According to PET-MAD-S 1.6 (machine-learned potential), NbPtAg₃Pd (Pm, monoclinic) has a Hill shear modulus of 38.36 GPa, an isotropic Young's modulus in the Voigt–Reuss–Hill (VRH) scheme of 104.9 GPa, a mixing enthalpy with respect to Cmmm NbPtPd₄ and Cmmm NbPtAg₄ of -6.574 meV/atom, an isotropic Poisson ratio (VRH) of 0.367, a speed of sound (longitudinal, polycrystalline) of 3.903 km s⁻¹ and a S-wave velocity of the polycrystalline material of 1.791 km s⁻¹.
At the PET-MAD-S 1.6 (machine-learned potential) level, Ba₂Pt₂Al₃ (C2/m, monoclinic) shows a Hill shear modulus of 31.47 GPa, an isotropic Young's modulus in the Voigt–Reuss–Hill (VRH) scheme of 80.84 GPa, a max. Γ phonon freq. (computed cell) of 339.6 1/cm, an isotropic Poisson ratio (VRH) of 0.284, a speed of sound (longitudinal, polycrystalline) of 3.781 km s⁻¹ and a S-wave velocity of the polycrystalline material of 2.076 km s⁻¹.
At the DFT (r2SCAN) level, Cu₃Ta₂O₈ (P-1, triclinic) (remark: not the ground state) shows a Hill shear modulus of 56.80 GPa, an isotropic Young's modulus in the Voigt–Reuss–Hill (VRH) scheme of 148.1 GPa, a largest on-site spin moment of 0.690 μ_B, an isotropic Poisson ratio (VRH) of 0.304, a speed of sound (longitudinal, polycrystalline) of 5.172 km s⁻¹ and a S-wave velocity of the polycrystalline material of 2.746 km s⁻¹.
According to SevenNet-0 (machine-learned potential), Co₆BSiGe (P-6, hexagonal) (remark: doubtful: it relaxed to a cell whose proportions differ from the given one's by over 8%) has a Hill shear modulus of 72.55 GPa, an isotropic Young's modulus in the Voigt–Reuss–Hill (VRH) scheme of 196.7 GPa, a max. Γ phonon freq. (computed cell) of 559.5 1/cm, a mixing enthalpy with respect to P-62m Co₆BSi₂ and P-62m Co₆BGe₂ of 2.111 meV/atom, an isotropic Poisson ratio (VRH) of 0.355 and a speed of sound (longitudinal, polycrystalline) of 6.296 km s⁻¹.
According to PET-MAD-S 1.6 (machine-learned potential), Ge₉C (Imm2, orthorhombic) has a Hill shear modulus of 49.39 GPa, an isotropic Young's modulus in the Voigt–Reuss–Hill (VRH) scheme of 121.4 GPa, an isotropic Poisson ratio (VRH) of 0.230, a calculated Vickers hardness (empirical relation) of 7.457 GPa, a speed of sound (longitudinal, polycrystalline) of 5.083 km s⁻¹ and a S-wave velocity of the polycrystalline material of 3.012 km s⁻¹.
According to DFT-PBEsol, LuAlF₆ (Fm-3m, cubic) has a Hill shear modulus of 44.81 GPa, an isotropic Young's modulus in the Voigt–Reuss–Hill (VRH) scheme of 117.6 GPa, an elastic stiffness c11 of 267.0 GPa, an elastic stiffness c12 of 22.60 GPa, an elastic stiffness c44 of 19.33 GPa and an isotropic Poisson ratio (VRH) of 0.312.
At the MACE-MPA-0 (machine-learned potential) level, MgScZn₃ (Cmcm, orthorhombic) shows a Hill shear modulus of 39.19 GPa, an isotropic Young's modulus in the Voigt–Reuss–Hill (VRH) scheme of 97.21 GPa, an isotropic Poisson ratio (VRH) of 0.240, a speed of sound (longitudinal, polycrystalline) of 4.802 km s⁻¹, a S-wave velocity of the polycrystalline material of 2.808 km s⁻¹ and a Debye characteristic temperature from elastic data of 355.5 K.
At the PET-OMat-S (machine-learned potential) level, NaLiMnBr₄ (I-4, tetragonal) shows a Hill shear modulus of 2.54 GPa, an isotropic Young's modulus in the Voigt–Reuss–Hill (VRH) scheme of 6.87 GPa, an elastic stiffness c11 of 10.42 GPa, an elastic stiffness c12 of 5.69 GPa, an elastic stiffness c13 of 6.82 GPa and an elastic stiffness c33 of 9.05 GPa.
At the MACE-MPA-0 (machine-learned potential) level, CoNi₄Cu₃ (P3m1, trigonal) shows a Hill shear modulus of 67.60 GPa, an isotropic Young's modulus in the Voigt–Reuss–Hill (VRH) scheme of 178.7 GPa, an elastic stiffness c11 of 277.3 GPa, an elastic stiffness c12 of 144.3 GPa, an elastic stiffness c13 of 89.47 GPa and an elastic stiffness c33 of 303.7 GPa.
According to PET-OMat-S (machine-learned potential), Sr2PdAg (P21/m) has a Hill shear modulus of 16.11 GPa, an isotropic Young's modulus in the Voigt–Reuss–Hill (VRH) scheme of 41.46 GPa, an isotropic Poisson ratio (VRH) of 0.287, a speed of sound (longitudinal, polycrystalline) of 3.153 km s⁻¹, a S-wave velocity of the polycrystalline material of 1.724 km s⁻¹ and a Debye characteristic temperature from elastic data of 184.6 K.
At the PET-MAD-S 1.6 (machine-learned potential) level, ordered In₀.₅Ga₀.₅Sb (Pmc2₁, orthorhombic) shows a Hill shear modulus of 24.13 GPa, an isotropic Young's modulus in the Voigt–Reuss–Hill (VRH) scheme of 61.32 GPa, an isotropic Poisson ratio (VRH) of 0.271, a calculated Vickers hardness (empirical relation) of 3.644 GPa, a speed of sound (longitudinal, polycrystalline) of 3.711 km s⁻¹ and a S-wave velocity of the polycrystalline material of 2.081 km s⁻¹.
At the MACE-MPA-0 (machine-learned potential) level, CsRbCd2As2 (P4mm) shows a Hill shear modulus of 10.26 GPa, an isotropic Young's modulus in the Voigt–Reuss–Hill (VRH) scheme of 25.67 GPa, an elastic stiffness c11 of 46.59 GPa, an elastic stiffness c12 of 13.16 GPa, an elastic stiffness c13 of 10.04 GPa and an elastic stiffness c33 of 16.29 GPa.
According to DFT-PBEsol, lutetium orthophosphate (P4/nbm, tetragonal) has a Hill shear modulus of 92.23 GPa, an isotropic Young's modulus in the Voigt–Reuss–Hill (VRH) scheme of 235.1 GPa, an elastic stiffness c11 of 242.8 GPa, an elastic stiffness c12 of 136.1 GPa, an elastic stiffness c13 of 122.6 GPa and an elastic stiffness c33 of 321.5 GPa. In experiments on LuPO4 (I41/amd), the shear modulus is 73.3 GPa (Hill average of elastic constants measured by Brillouin scattering) and the Young's modulus is 192.1 GPa (Hill average of elastic constants measured by Brillouin scattering).
At the SevenNet-0 (machine-learned potential) level, Co₂Ni₂InSnSb₂ (Pmm2, orthorhombic) shows a Hill shear modulus of 33.73 GPa, an isotropic Young's modulus in the Voigt–Reuss–Hill (VRH) scheme of 92.47 GPa, a max. Γ phonon freq. (computed cell) of 210.5 1/cm, a mixing enthalpy with respect to Pmma CoNiInSb and Pmma CoNiSnSb of -1.491 meV/atom, an isotropic Poisson ratio (VRH) of 0.371 and a speed of sound (longitudinal, polycrystalline) of 4.385 km s⁻¹.
According to PET-OMat-S (machine-learned potential), Rh₃CoGa₄ (P4/mmm, tetragonal) has a Hill shear modulus of 61.03 GPa, an isotropic Young's modulus in the Voigt–Reuss–Hill (VRH) scheme of 163.7 GPa, an elastic stiffness c11 of 235.5 GPa, an elastic stiffness c12 of 140.1 GPa, an elastic stiffness c13 of 138.8 GPa and an elastic stiffness c33 of 240.0 GPa.
According to MACE-MPA-0 (machine-learned potential), Pd₂AsSe (P2₁/c, monoclinic) has a Hill shear modulus of 22.48 GPa, an isotropic Young's modulus in the Voigt–Reuss–Hill (VRH) scheme of 61.87 GPa, an isotropic Poisson ratio (VRH) of 0.376, a speed of sound (longitudinal, polycrystalline) of 3.700 km s⁻¹, a S-wave velocity of the polycrystalline material of 1.648 km s⁻¹ and a Debye characteristic temperature from elastic data of 209.7 K.